Co2TlS2 (I4/mmm): calculated and measured properties

Volume
- calculated, DFT-PBEsol: 16.88 Å³/atom
- calculated, DFT (LDA): 16.51 Å³/atom
- calculated, rev-vdW-DF2: 17.53 Å³/atom
- calculated, PET-OMat-S (machine-learned potential): 18.16 Å³/atom
- lab: 18.13 Å³/atom (diffraction)

Net moment
- calculated, DFT (LDA): 0.276 μB/atom
- calculated, DFT-PBEsol: 0.336 μB/atom
- calculated, rev-vdW-DF2: 0.339 μB/atom
- lab: 0.328 μB/atom (from the saturation magnetisation)

Lattice constant a
- calculated, DFT-PBEsol: 3.653 Å
- lab: 3.741 Å